| formula | symmetry | system | method | result | experiment |
|---|---|---|---|---|---|
| MgHg₂SeTe₂(010) slab | Cm | 9.0 Å film | r²SCAN | surface energy 0.22 J/m² | - |
| ZrPd₁₄Sn | P4/mmm | neutral oxygen at an interstitial site (Oᵢ), 32-atom cell | MS-PBEl | density of states within about 0.4 eV of the Fermi level 0.935 states/eV per atom | - |
| CaIrSn | P31m | tin-site indium (In_Sn), 1 in 9 | r²SCAN | density of states within about 0.4 eV of the Fermi level 0.466 states/eV per atom | - |
| TaPt₂Ni(100) slab | Pmmn | 8.8 Å film | PBEsol | surface energy 2.35 J/m² | - |
| SnSi₆C | P1 | neutral carbon vacancy (V_C), 32-atom cell | r²SCAN | mean outward shift of the defect site's first shell of neighbours -0.172 Å; largest shift of a host atom 1.397 Å | - |
| CrBO₄ | I4̄ | neutral chromium vacancy (V_Cr), 30-atom cell | N12 | computed widest gap near the Fermi level 1.229 eV; computed gap between filled and empty levels 0.000 eV | - |
| BaS₃ | Aea2 | sulfur-site selenium (Se_S) (5-fold site), 1 in 24 | r²SCAN | computed widest gap near the Fermi level 1.337 eV; computed gap between filled and empty levels 1.337 eV | BaS3 (P-421m): band gap 2.51 eV (nanostructure, diffuse reflectance) |
| SnSe₂ | Fdd2 | - | HSE06 | computed band gap 2.33 eV | SnSe2 (P-3m1): band gap 1.31 eV (indirect absorption edge at 5-300 K) |
| ScZrSnC(112̄0) slab | P6₃mc | 8.3 Å film | r²SCAN | surface energy 1.87 J/m² | - |
| YPd₂Sn | - | (110)-oriented film, about 7 Å thick, with Au for the outermost Pd | rev-vdW-DF2 | computed band gap 0.00 eV | - |
| PdSbF₆(001) slab | Fm3̄m | 8.3 Å film | PBEsol | work function 6.68 eV | - |
| RuB | - | (11-20) film, about 7 Å thick | rev-vdW-DF2 | computed band gap 0.00 eV | - |